Formula, Space group, System, Method, Remark, Result, observed
KCuHgI4, "P222, orthorhombic", -, MACE-MPA-0 (machine-learned potential), -, volume 47.5 Å³ per atom, -
PbSrSn2O6, "P4/mmm, tetragonal", -, DFT (r2SCAN), -, volume 13.5 Å³ per atom, -
VSi, "Cmmm, orthorhombic", on the lattice of TiSi, rSCAN, -, density of states within about 0.2 eV of the Fermi level 0.875 states/eV per atom, -
ZnCl2, -, nanosheet, DFT (PBEsol), -, ionization energy 7.74 eV, -
Zr6FeTe2, "P-62m, hexagonal", -1.5% uniaxial strain along [1-100], DFT (PBE), -, density of states within about 0.2 eV of the Fermi level 0.870 states/eV per atom, -
C, -, "nanosheet, -1.6% biaxial strain in its plane", PET-OMat-S (machine-learned potential), without LO-TO splitting, highest zone-center phonon 1652 cm⁻¹, -
Sr2HfTiO6, "I4/m, tetragonal", -, DFT (r2SCAN), -, volume 12.8 Å³ per atom, -
CaHgOS, P63mc, -1.6% biaxial strain in the (0001) plane, DFT (r2SCAN), -, lattice constant a 3.790 Å; lattice constant c 12.55 Å; density 6.143 g/cm³; mean distance to the nearest neighbour 2.298 Å; shortest distance from S to its first shell of neighbours 2.592 Å; longest distance from S to its first shell of neighbours 2.592 Å, -
1T-TiSe2, -, +2% biaxial strain in the (0001) plane, rev-vdW-DF2, -, volume 22.0 Å³ per atom, unstrained TiSe2 (P-3m1): volume = 21.80 Å³/atom (diffraction)
RuVO4, "Cmmm, orthorhombic", -, SCAN, -, density of states within about 0.2 eV of the Fermi level 0.564 states/eV per atom, -
rock-salt AgCl, Fm-3m, +1.6% biaxial strain in the (111) plane, DFT (PBE), -, calculated band gap 0.87 eV, unstrained AgCl (Fm-3m): band gap = 3.25 eV
W2Se3S, -, nanosheet, DFT (PBE), -, hole mass (harmonic mean over directions) 0.443 m_e, -
YPb2TaO6, "P4/mmm, tetragonal", at 12 GPa, HSE06@PBE, -, calculated band gap 3.16 eV, -
TiMoH, "Cm, monoclinic", -, DFT (r2SCAN), -, density of states within about 0.2 eV of the Fermi level 0.683 states/eV per atom; mean Fermi velocity 3.789 10⁵ m/s, -
ZrMo2ReS8, "P3m1, trigonal", +1.2% biaxial strain in the (0001) plane, PBE+D3(BJ), -, lattice constant a 3.301 Å; lattice constant c 23.69 Å; density 5.389 g/cm³; mean distance to the nearest neighbour 2.445 Å; shortest distance from Mo to its first shell of neighbours 2.435 Å; longest distance from Mo to its first shell of neighbours 2.438 Å, -
Y3Sc2InN6, Cm, -0.75% biaxial strain in the (010) plane, PET-OMat-S (machine-learned potential), -, "energy relative to the unstrained cell 1.758 meV/atom; mean in-plane stress, positive in tension -2.768 GPa", -
TaNbO5, "Pm, monoclinic", -2% uniaxial strain along [001], DFT (PBEsol), -, hole mass (harmonic mean over directions) 1.801 m_e, -
Ba2ZrTiO6, P4/mmm, at 4 GPa, DFT (r2SCAN), -, hole mass (harmonic mean over directions) 1.278 m_e, -
InAlO3, "Cm, monoclinic", -, DFT (PBE), -, lattice constant a 12.14 Å; lattice constant b 3.131 Å; lattice constant c 6.470 Å; density 5.358 g/cm³; mean distance to the nearest neighbour 1.917 Å; β of the conventional cell 106.9 °, -
Hf5Se7Te3, "P3m1, trigonal", -, PBE+D3(BJ), -, lattice constant a 3.758 Å; lattice constant c 31.27 Å; density 7.939 g/cm³; mean distance to the nearest neighbour 2.708 Å; shortest distance from Hf to its first shell of neighbours 2.651 Å; longest distance from Hf to its first shell of neighbours 2.877 Å, -
LiCr2Ga3O8, "R3m, rhombohedral", -, PBE+U, -, volume 10.7 Å³ per atom, -
W2Hf2S3Te5, "Pm, monoclinic", -, DFT (PBE), doubtful: it includes the strain energy of another functional's geometry, formation energy -0.59 eV per atom, -
GdAgGe, "P-62m, hexagonal", "+1.6% biaxial strain in the (0001) plane, other dimensions held", PET-OMat-S (machine-learned potential), -, "energy relative to the unstrained cell 5.152 meV/atom; mean in-plane stress, positive in tension 2.288 GPa", -
LiAg2Al, Fm-3m, on the lattice of LiAg2In, PBE+D3(BJ), -, density of states within about 0.2 eV of the Fermi level 0.289 states/eV per atom; mean Fermi velocity 11.86 10⁵ m/s, -
zinc-blende BeSe, "F-43m, cubic", -1% uniaxial strain along [110], GW (G0W0 from PBEsol), -, calculated band gap 3.54 eV, unstrained BeSe (F-43m): band gap = 4.2 eV
MnGa4, "Im-3m, cubic", -, DFT (r2SCAN), -, calculated band gap 0.00 eV, "band gap = 0 eV (a metal, no gap)"
KBiF4, "Cmmm, orthorhombic", -, HSEsol, -, calculated band gap 4.47 eV, -
ZnTe, "P6_3mc, hexagonal", +0.75% uniaxial strain along [11-20], Stillinger-Weber (force field), -, "energy relative to the unstrained cell 0.277 meV/atom; uniaxial stress, positive in tension 0.428 GPa", -
CsH2PO4, P21/m, "-4.5% uniaxial strain along [001], other dimensions held", DFT (PBEsol), -, "energy relative to the unstrained cell 4.018 meV/atom; uniaxial stress, positive in tension -2.229 GPa", -
FeMnPtNi, "Pmmm, orthorhombic", -, DFT (PBE), not the ground state, magnetic moment 1.42 μB per atom, -
Cu6NBr3, Fm-3m, -, PBE+D4, -, formation energy 0.22 eV per atom, -
ZrSiO4, F-43m, -, DFT (PBE), -, formation energy -3.04 eV per atom, "ZrSiO4 (tetragonal, I41/amd): formation enthalpy = -486.4 kcal/mol (298 K)"